DFT results

NbPt8 in I4/mmm, (110) surface by DFT (r2SCAN) => surface energy per unit area 1.86 J/m2
K16Na16PbO3(TeO3)15 in P3, no spin by DFT (r2SCAN) => volume per atom 17.8 Å^3/atom
NdBrF2 in P21/m by hybrid DFT (HSE06) (remark: 4f levels left out) => theoretical band gap E_g 5.64 eV
tetragonal In₂Y₄O in I4/mmm by DFT (r2SCAN) => elongation of the equilibrium crystal shape 1, flatness of the equilibrium crystal shape 1.32, fraction of the Wulff shape covered by the predominant {hkl} family 32 %, ⟨γ⟩_Wulff 0.99 J/m2, 5 nm particle formation energy -1.093 eV/atom, sphericity of the equilibrium crystal shape 0.92
BaCdSbF in P4/nmm by r2SCAN+rVV10 => K_0 46 GPa
santarosaite (copper(II) metaborate) by DFT (r2SCAN) => reaction energy for O₂ evolution 3.85 eV per molecule, first-stage gravimetric O₂ release capacity 10.7 %
monoclinic Zn₇La₈C₈Sb in Cm by DFT (PBEsol) => ΔH_f -0.29 eV/atom
monoclinic Cu₂SiTe₃ in Cc by the study of doping limits (r2SCAN+rVV10, against HSE06's band edges) => n-type dopability limit below the conduction-band minimum (CBM) 0.63 eV, p-type dopability limit above the valence band edge -0.72 eV
tetragonal Bi₂LaLi in P4/nmm, (112) surface plane by DFT (r2SCAN) => work function Φ 4.05 eV
dinickel orthosilicate olivine by r2SCAN+U+rVV10 => highest magnetic moment on any atom 1.72 μ_B, μ_0M 0.00 T, energy advantage of parallel spin alignment over the best alternative arrangement -5 meV per magnetic atom; vs measured: ordered moment 2.08 μB (for Ni, 2 K, neutron powder diffraction)
cubic Al₁₆Ir₇Hf₆ in Fm-3m by DFT (r2SCAN) => crystallographic density D_x 10.33 g/cm3, formation energy ΔE_cp relative to the most competing phases 0 meV atom⁻¹, E_coh 5.92 eV/atom, N(E_F) 0.52 per eV per atom
Gd4Al4O11 in Pm by hybrid DFT (HSE06) => theoretical band gap E_g 2.41 eV
Rb3FeO3 in C2/m by r2SCAN+U => theoretical band gap E_g 2.62 eV
triclinic PdNi₇Si₈ in P-1 by DFT (PBEsol) => volume per atom 12.2 Å^3/atom
WSn in P213 by DFT (r2SCAN) => lowest E_f (antisite pair) 0.44 eV
orthorhombic VCaO₃ in Pnma, double counting: following, kelvin: 600 by r2SCAN+DMFT at 600 K => DMFT magnetic-ion character of the band-edge states (lesser of the two edge values, 0 if there is no gap or a broad band defines it) 0.00 %